Calculated properties

1. CuP2 in P21/c, +2.4% uniaxial strain along [010]: DFT-PBEsol volume per atom 16 Å3/atom; vs lab value: unstrained CuP2 (P21/c): volume = 16.14 Å³/atom (diffraction)
2. TiZr2SSe5 in No. 8, under uniaxial strain of -1% in the [010] direction: PBE+D3(BJ) volume per atom 23 Å3/atom